r2SCAN meta-GGA run on NaLiB₂C₂ [P-6m2], SL with (m, n) = (2, 2) finished: harmonic mean of the directional hole effective masses = 0.554 m0
r2SCAN meta-GGA run on K₂CAs₂ [C2/m] finished: harmonic mean of the directional hole effective masses = 1.256 m0
DFT (PBEsol) run on CaMgPb2P4 [P2221], 2 + 2 superlattice finished: harmonic mean of the directional hole effective masses = 0.294 m0
DFT (PBEsol) run on Cu₂C₂N₂SeS [P3m1], SL with (m, n) = (1, 1) finished: harmonic mean of the directional hole effective masses = 0.578 m0
DFT (PBEsol) run on Sc₂AlGaN₄ [Pm], SL with (m, n) = (1, 1) (remark: doubtful) finished: harmonic mean of the directional hole effective masses = 1.424 m0
WC run on SnS₂ [I-42d] finished: harmonic mean of the directional hole effective masses = 0.629 m0
WC run on Cu₂AlGaO₄ [P-3m1], SL with (m, n) = (1, 1) (remark: doubtful) finished: harmonic mean of the directional hole effective masses = 2.121 m0
DFT (PBEsol) run on Ba2AlGaSn2H2 [P3m1], 2 + 2 superlattice finished: harmonic mean of the directional hole effective masses = 0.343 m0
DFT (PBEsol) run on ordered Al₀.₅Ga₀.₅N [P3m1], SL with (m, n) = (1, 1) (remark: doubtful: two programs disagree under PBEsol) finished: harmonic mean of the directional hole effective masses = 0.686 m0
optB88-vdW run on MgHgCd₂Se₄ [P222₁], SL with (m, n) = (2, 2) finished: harmonic mean of the directional hole effective masses = 0.170 m0
mBJ run on YInO₃ [P6₃/mmc] finished: harmonic mean of the directional hole effective masses = 2.132 m0
r2SCAN meta-GGA run on scheelite-type BaMoO₄ (remark: doubtful) finished: harmonic mean of the directional hole effective masses = 3.232 m0
MGGAC run on YLuNb₂O₈ [P-1], SL with (m, n) = (2, 2) finished: harmonic mean of the directional hole effective masses = 1.799 m0
PBEsol+D3 run on Na₄SiGeO₆ [Cm], SL with (m, n) = (2, 2) (remark: doubtful) finished: harmonic mean of the directional hole effective masses = 4.748 m0
HSE06 hybrid DFT run on Ca2Sn4Se3S3 [P2/m], 1 + 1 superlattice finished: harmonic mean of the directional hole effective masses = 0.195 m0
DFT (PBEsol) run on TlRbLi₂Te₂ [P4mm] finished: harmonic mean of the directional hole effective masses = 0.437 m0
DFT (PBEsol) run on LaBrClI [Pm], 3 + 3 superlattice finished: harmonic mean of the directional hole effective masses = 0.997 m0
DFT-LDA run on Ba₂ZrTiO₆ [P4/mmm], SL with (m, n) = (1, 1) (remark: doubtful) finished: harmonic mean of the directional hole effective masses = 1.182 m0
r2SCAN meta-GGA run on ordered Rb₀.₅K₀.₅O [Aem2], SL with (m, n) = (1, 1) (remark: doubtful) finished: harmonic mean of the directional hole effective masses = 6.793 m0
BLYP run on YBiO₃ [P3m1], SL with (m, n) = (1, 1) finished: harmonic mean of the directional hole effective masses = 0.597 m0, G_VRH = 34.04 GPa, Hill-averaged Young's modulus = 93.24 GPa, largest normal-mode wavenumber at the simulation cell's Brillouin-zone center = 430.2 1/cm, Poisson's ratio (Voigt–Reuss–Hill average) = 0.370, longitudinal sound velocity vl (polycrystalline) = 4.724 km/s
r2SCAN meta-GGA run on LaYAu2O4 [P-3m1], 1 + 1 superlattice (remark: doubtful) finished: harmonic mean of the directional hole effective masses = 1.314 m0
DFT (PBEsol) run on wurtzite GaAs finished: harmonic mean of the directional hole effective masses = 0.079 m0; vs experimental value: GaAs (F-43m): hole mass = 0.5 m_e (298 K)
TASK run on cubic perovskite YAlO₃ finished: harmonic mean of the directional hole effective masses = 0.771 m0, median of the optical transition energies = 10.66 eV
DFT-LDA run on ScSF [P4/nmm] finished: harmonic mean of the directional hole effective masses = 0.490 m0
DFT-LDA run on Ba2LiCuAs2 [Amm2], 2 + 2 superlattice (remark: doubtful: the gap is so narrow that the bands may be inverted) finished: harmonic mean of the directional hole effective masses = 0.341 m0
MS1 run on RbAlP [C2/m] finished: harmonic mean of the directional hole effective masses = 0.557 m0
DFT (PBEsol) run on Rb₂AgAuC₄ [P-4m2], SL with (m, n) = (2, 2) finished: harmonic mean of the directional hole effective masses = 0.778 m0
rVV10 run on Y₂H₂ClI₃ [P3m1] finished: harmonic mean of the directional hole effective masses = 1.260 m0, G_VRH = 16.88 GPa, Hill-averaged Young's modulus = 42.63 GPa, c11 = 88.19 GPa, c12 = 24.22 GPa, c13 = 9.82 GPa
r2SCAN meta-GGA run on wurtzite ZnS finished: harmonic mean of the directional hole effective masses = 0.497 m0, G_VRH = 35.23 GPa, Hill-averaged Young's modulus = 91.90 GPa, c11 = 127.7 GPa, c12 = 58.93 GPa, c13 = 44.84 GPa; vs experimental value: hole mass = 0.49 m_e (in the basal plane, top), shear modulus = 33.3 GPa (single crystal), Young's modulus = 87.3 GPa (single crystal), C11 = 131.2 GPa, C12 = 59 GPa (single crystal, ultrasonic), C13 = 50.9 GPa
r2SCAN meta-GGA run on chalcopyrite AgInS2 [I-42d] finished: harmonic mean of the directional hole effective masses = 0.357 m0
DFT (PBEsol) run on MgZnC [P4/nmm], SL with (m, n) = (1, 1) finished: harmonic mean of the directional hole effective masses = 0.235 m0, median of the optical transition energies = 4.298 eV
DFT (PBEsol) run on GdVO₄ [I4₁/amd] (remark: doubtful) finished: harmonic mean of the directional hole effective masses = 5.544 m0